{"compound": "hexagonal CoMnGe", "space_group": "P63/mmc", "system": "+0.8% equibiaxial strain in (10-10)", "method": "PET-OMat-S (machine-learned potential)", "remark": "without LO-TO splitting", "top optical phonon [cm-1]": 285}
{"compound": "Bi2ZnSr2", "space_group": "Cmc21", "method": "DFT (PBEsol)", "remark": "without LO-TO splitting", "top optical phonon [cm-1]": 152}
{"compound": "HgCu2BrCl2I", "space_group": "P1", "method": "hybrid DFT (HSE06)", "remark": "without LO-TO splitting", "top optical phonon [cm-1]": 215}
{"compound": "In6P5Sb", "space_group": "C222", "method": "PET-MAD-S 1.6 (machine-learned potential)", "remark": "without LO-TO splitting", "top optical phonon [cm-1]": 319}
{"compound": "ZnHgSSe", "space_group": "Pmm2", "method": "DFT (PBEsol)", "remark": "without LO-TO splitting", "top optical phonon [cm-1]": 271}
{"compound": "Ga3In2N2As3", "space_group": "Imm2", "method": "DFT (PBEsol)", "remark": "without LO-TO splitting", "top optical phonon [cm-1]": 452}
{"compound": "trinickel silicide", "space_group": "I4/mmm", "method": "DFT (PBEsol)", "remark": "without LO-TO splitting", "top optical phonon [cm-1]": 331}
{"compound": "magnesium titanium trioxide", "space_group": "C2/m", "method": "DFT (PBEsol)", "remark": "without LO-TO splitting", "top optical phonon [cm-1]": 838, "experiment": "MgTiO3 (R-3): highest zone-centre phonon 714 cm⁻¹ (powder, 293 K, Raman spectroscopy)"}
{"compound": "strontium thioaluminate", "space_group": "I422", "system": "same cell size and shape as BaAl2S4", "method": "DFT (r2SCAN)", "remark": "without LO-TO splitting", "top optical phonon [cm-1]": 509}
{"compound": "Zn4SeS2Te", "space_group": "Cm", "system": "[100] axis strained uniaxially by +1.2%", "method": "DFT (PBEsol)", "remark": "without LO-TO splitting", "top optical phonon [cm-1]": 297}
{"compound": "PbSi2CGe2", "space_group": "Imm2", "method": "DFT (PBEsol)", "remark": "without LO-TO splitting", "top optical phonon [cm-1]": 922}
{"compound": "Nb3W", "space_group": "Pm-3n", "system": "+1.12% shear strain between [001] and [110]", "method": "DFT (PBEsol)", "remark": "without LO-TO splitting", "top optical phonon [cm-1]": 257}
{"compound": "AlBN2", "space_group": "P-4m2", "system": "at 2.5 GPa", "method": "DFT (PBEsol)", "remark": "without LO-TO splitting", "top optical phonon [cm-1]": 1072}
{"compound": "CO2", "space_group": "P42/mnm", "system": "at 2 GPa", "method": "DFT (LDA)", "remark": "without LO-TO splitting", "top optical phonon [cm-1]": 2392, "experiment": "CO2 (alpha-CO2 (cubic), Pa-3): highest zone-centre phonon 2344 cm⁻¹ (film, 65 K, infrared transmission spectroscopy)"}
{"compound": "CsNaTa2O6", "space_group": "Fm-3m", "method": "DFT (PBEsol)", "remark": "without LO-TO splitting", "top optical phonon [cm-1]": 868}
{"compound": "Ga2CuTa", "space_group": "P4/mmm", "method": "DFT (r2SCAN)", "remark": "without LO-TO splitting", "top optical phonon [cm-1]": 242}